Simulation summary

Crystal & Space group & Case & Functional & Remark & Result & experimental value \\
\hline
LiAgF$_2$ & #166 & - & SevenNet-0 (machine-learned potential) & - & volume 12.8 Å³/atom & - \\
Ti$_3$Nb$_2$Ru$_5$ & #10 & under uniaxial strain of +0.8% in the [100] direction & r2SCAN & - & volume 15.0 Å³/atom & - \\
TaAg & Cmmm & - & PBE & - & volume 17.9 Å³/atom & - \\
molybdenum disulphide (MoS$_2$) & - & two-dimensional crystal & RPBE & - & electron affinity 4.28 eV & - \\
ordered In$_{0.125}$Ga$_{0.875}$Se & #156 & +2.4% shear, axes [1-100] and [0001] & r2SCAN+rVV10 & - & mean electron mass 0.14 m_e & - \\
Zr$_3$C & #182 & - & AM05 & doubtful: it includes the strain energy of another functional's geometry & energy of formation -0.39 eV/atom & - \\
RuPtNi$_4$Si$_6$ & #121 & - & LDA & - & volume 13.1 Å³/atom & - \\
InSc$_5$N$_6$ & #187 & - & PBEsol & - & mean electron mass 0.58 m_e & - \\
ordered Sn$_{0.25}$Si$_{0.25}$Ge$_{0.5}$O$_2$ & #12 & C2/m ordering, 33% unlike pairs & r2SCAN & - & energy of formation -2.04 eV/atom & - \\
δ′-dititanium nitride & - & (001) plane strained biaxially by +1.5% & PBEsol & - & calculated band gap 0.00 eV & - \\
corderoite (Hg$_3$S$_2$Cl$_2$) & - & 1 GPa & r2SCAN & without LO-TO splitting & top optical phonon 313 cm-1 & - \\
Cs$_4$Mg$_3$CoF$_{12}$ & #166 & - & PBE+U & - & largest spin moment on one atom 2.770 μB & - \\
Cd$_3$SeTe$_2$ & #44 & 4 GPa & PBEsol0 & - & calculated smallest direct gap 2.216 eV & - \\
ordered Ta$_{0.5}$Nb$_{0.5}$VO$_5$ & #75 & - & PET-OMAD-S (machine-learned potential) & - & shear modulus (Hill average) 47.31 GPa; Young's modulus (Hill average) 119.8 GPa; elastic constant C11 204.8 GPa; elastic constant C12 43.51 GPa; elastic constant C13 44.66 GPa; elastic constant C33 118.5 GPa & - \\
wurtzite mercuric sulfide & #186 & - & PBE & doubtful & volume 27.1 Å³/atom & HgS (F-43m): volume = 25.05 Å³/atom (diffraction) \\
anatase TiO2 & I41/amd & +2% biaxial strain in the (001) plane & GFN1-xTB (tight binding) & - & energy relative to the unstrained cell 5.232 meV/atom; mean in-plane stress, positive in tension 4.082 GPa & - \\
Ge$_5$Si$_7$ & #8 & - & PET-MAD-S 1.6 (machine-learned potential) & - & lowest optical phonon at the zone centre (negative if imaginary) 69.81 cm⁻¹ & - \\
Ca2In2O5 & Pmm2 & - & PBEsol & - & transverse speed of sound in a polycrystal 2.629 km/s; elastic Debye temperature 353.5 K & - \\
SrAuAs & #194 & (10-10) plane strained biaxially by -3% & vdW-DF-C09 & - & energy relative to the unstrained cell 16.78 meV/atom; mean in-plane stress, positive in tension -3.866 GPa & - \\
YReOs$_2$Si$_2$ & #65 & 3 GPa & optB86b-vdW & - & volume 16.2 Å³/atom & - \\
cubic cesium calcium chloride & - & (110) plane strained biaxially by +1.5% & LDA & without LO-TO splitting & top optical phonon 303 cm-1 & - \\
KMgYN$_2$ & #115 & 3 GPa & PBEsol & - & mean electron mass 0.33 m_e & - \\
4H-silicon carbide & - & +3.6% shear, axes [11-20] and [1-100] & GW (G₀W₀@PBE) & - & calculated band gap 2.75 eV & unstrained SiC (4H polytype, P63mc): band gap = 3.26 eV \\
ordered ZnS$_{0.5}$Se$_{0.5}$ & #115 & (001) plane strained biaxially by +1.5% & r2SCAN & - & strain normal to the (001) plane -1.840 % & - \\